Simulation summary

Q: What does PBEsol give for TaBiCa2O6 (#14)?
A: The a is 8.719 Å, the b-axis length is 5.431 Å, the c-axis lattice parameter is 5.813 Å, the mass per unit volume is 6.830 g/cm³, the mean nearest-neighbour distance is 2.101 Å and the β angle of the conventional unit cell is 90.56 °.

Task: estimate the PBE result for Ge3Si2 (#160) ((0001)-plane biaxial strain: -1.6%).
Answer: a 3.918 Å, c-axis lattice parameter 49.03 Å, mass per unit volume 4.189 g/cm³, mean nearest-neighbour distance 2.404 Å, minimum distance from Ge to its nearest neighbors 2.405 Å and d_max from Ge to its first coordination shell 2.485 Å

Task: estimate the PBE+D3(BJ) result for MoSeTe (#187) ([1-100] axis strained uniaxially by +1.5%).
Answer: a 3.414 Å, c-axis lattice parameter 13.14 Å, mass per unit volume 7.643 g/cm³, mean nearest-neighbour distance 2.621 Å, minimum distance from Se to its nearest neighbors 2.549 Å and d_max from Se to its first coordination shell 2.561 Å

Task: estimate the PBEsol result for BiAuLi2 (#216).
Answer: a 6.689 Å, mass per unit volume 9.316 g/cm³, mean nearest-neighbour distance 2.897 Å, minimum distance from Bi to its nearest neighbors 2.897 Å and d_max from Bi to its first coordination shell 2.897 Å
Experimentally, BiAuLi2 (F-43m) has a = 6.65 Å (diffraction).

Q: What does PBE give for ZrSc2BaS4 (#12) ((001)-plane biaxial strain: -0.75%)?
A: The a is 11.99 Å, the b-axis length is 3.698 Å, the c-axis lattice parameter is 8.153 Å, the mass per unit volume is 4.162 g/cm³, the mean nearest-neighbour distance is 2.609 Å and the minimum distance from Zr to its nearest neighbors is 2.653 Å.

Q: What does PBEsol give for AlCoAg2 (#123) (at p = 6 GPa)?
A: The a is 3.731 Å, the c-axis lattice parameter is 3.945 Å, the mass per unit volume is 9.124 g/cm³, the mean nearest-neighbour distance is 2.638 Å, the minimum distance from Al to its nearest neighbors is 2.638 Å and the d_max from Al to its first coordination shell is 2.715 Å.

Q: What does PBE give for IrNiGe2 (Pmn21) (+0.5% biaxial strain in the (001) plane)?
A: The a is 3.647 Å, the b-axis length is 5.416 Å, the c-axis lattice parameter is 6.111 Å, the mass per unit volume is 10.90 g/cm³, the mean nearest-neighbour distance is 2.432 Å and the minimum distance from Ir to its nearest neighbors is 2.433 Å.

Task: estimate the PBEsol result for GeSnSi4N8 (#1) ([100] axis strained uniaxially by +2.4%).
Answer: a 5.913 Å, b-axis length 5.798 Å, c-axis lattice parameter 5.794 Å, mass per unit volume 4.537 g/cm³, mean nearest-neighbour distance 1.770 Å and minimum distance from Si to its nearest neighbors 1.703 Å

Q: What does LDA give for ZrTiO4 (P-4m2)?
A: The a is 3.454 Å, the c-axis lattice parameter is 5.072 Å, the mass per unit volume is 5.572 g/cm³ and the mean nearest-neighbour distance is 1.976 Å.
In the lab, ZrTiO4 (orthorhombic, Pbcn) shows a density of 5.15 g/cm³ (theoretical density from unit cell).

Q: What does PBEsol give for SnGe3 (#115) ([110] axis strained uniaxially by +2%)?
A: The a is 4.193 Å, the c-axis lattice parameter is 5.877 Å, the mass per unit volume is 5.411 g/cm³, the mean nearest-neighbour distance is 2.532 Å, the minimum distance from Sn to its nearest neighbors is 2.621 Å and the d_max from Sn to its first coordination shell is 2.621 Å.

Task: estimate the PBE result for Au2P3 (#12) (at p = 1.5 GPa).
Answer: a 5.890 Å, b-axis length 14.52 Å, c-axis lattice parameter 4.720 Å, mass per unit volume 8.438 g/cm³, mean nearest-neighbour distance 2.270 Å and minimum distance from Au to its nearest neighbors 2.351 Å
As measured, Au2P3 (C2/m) has a = 5.863, b = 14.439, c = 4.674 Å (X-ray diffraction, on the paper's own axes).

Task: estimate the PBE result for AgMgP (#62) ((001)-plane biaxial strain: -1.5%).
Answer: a 6.744 Å, b-axis length 3.935 Å, c-axis lattice parameter 7.901 Å, mass per unit volume 5.169 g/cm³, mean nearest-neighbour distance 2.583 Å and minimum distance from P to its nearest neighbors 2.530 Å

Task: estimate the PBEsol result for CaZn2 (Imma) (at 3 GPa).
Answer: a 4.444 Å, b-axis length 7.111 Å, c-axis lattice parameter 7.249 Å, mass per unit volume 4.954 g/cm³, mean nearest-neighbour distance 2.702 Å and minimum distance from Ca to its nearest neighbors 3.027 Å
In experiments on CaZn2 (Imma), a = 4.591, b = 7.337, c = 7.667 Å (on the paper's own axes).

Q: What does PBE give for 2H-silver indium oxide?
A: The a is 3.340 Å, the c-axis lattice parameter is 12.72 Å, the mass per unit volume is 6.882 g/cm³, the mean nearest-neighbour distance is 2.127 Å, the minimum distance from O to its nearest neighbors is 2.098 Å and the d_max from O to its first coordination shell is 2.211 Å.

Task: estimate the PBEsol result for Ba2SbNbTe6 (P-3m1) (at 3 GPa).
Answer: a 7.406 Å, c-axis lattice parameter 6.491 Å, mass per unit volume 6.759 g/cm³, mean nearest-neighbour distance 2.992 Å, minimum distance from Te to its nearest neighbors 2.800 Å and d_max from Te to its first coordination shell 2.899 Å

Task: estimate the PBE result for PdPtGe2 (#31).
Answer: a 3.693 Å, b-axis length 5.816 Å, c-axis lattice parameter 6.235 Å, mass per unit volume 11.08 g/cm³, mean nearest-neighbour distance 2.513 Å and minimum distance from Pd to its nearest neighbors 2.507 Å

Q: What does PBE give for Ni4CoSi10 (#71)?
A: The a is 3.837 Å, the b-axis length is 5.394 Å, the c-axis lattice parameter is 19.19 Å, the mass per unit volume is 4.805 g/cm³, the mean nearest-neighbour distance is 2.329 Å and the minimum distance from Ni to its nearest neighbors is 2.332 Å.

Task: estimate the PBEsol result for BiLi3S3 (#161) (at p = 10 GPa).
Answer: a 10.12 Å, c-axis lattice parameter 7.285 Å, mass per unit volume 5.022 g/cm³, mean nearest-neighbour distance 2.403 Å, minimum distance from S to its nearest neighbors 2.371 Å and d_max from S to its first coordination shell 2.598 Å

Task: estimate the PBE result for 4H-carborundum ((0001)-plane biaxial strain: -1.2%).
Answer: a 3.057 Å, c-axis lattice parameter 10.15 Å, mass per unit volume 3.242 g/cm³, mean nearest-neighbour distance 1.877 Å, minimum distance from Si to its nearest neighbors 1.876 Å and d_max from Si to its first coordination shell 1.901 Å
Experiment gives unstrained SiC (4H, P63mc) a = 3.081, c = 10.085 Å and a density of 3.2 g/cm³.

Q: What does PBE give for Ca2Ta2O7 (Fd-3m)?
A: The a is 10.53 Å, the mass per unit volume is 6.301 g/cm³ and the mean nearest-neighbour distance is 2.069 Å.
When it is measured, a = 10.37 Å (diffraction).

Q: What does rev-vdW-DF2 give for SnCu2ZnO4 (#99) (at p = 6 GPa)?
A: The a is 3.814 Å, the c-axis lattice parameter is 6.624 Å, the mass per unit volume is 6.465 g/cm³, the mean nearest-neighbour distance is 1.988 Å, the minimum distance from Cu to its nearest neighbors is 1.928 Å and the d_max from Cu to its first coordination shell is 1.935 Å.

Task: estimate the PBE result for Co2Fe4NdGe6 (#63).
Answer: a 8.134 Å, b-axis length 17.64 Å and c-axis lattice parameter 5.161 Å

Task: estimate the PBE result for Co2Mn3Si3 (#63).
Answer: a 11.43 Å, b-axis length 6.693 Å and c-axis lattice parameter 4.722 Å

Task: estimate the PBE result for NiAuSi4 (P4/mmm) (at 1.5 GPa).
Answer: a 3.893 Å, c-axis lattice parameter 6.195 Å, mass per unit volume 6.510 g/cm³, mean nearest-neighbour distance 2.414 Å, minimum distance from Au to its nearest neighbors 2.607 Å and d_max from Au to its first coordination shell 2.607 Å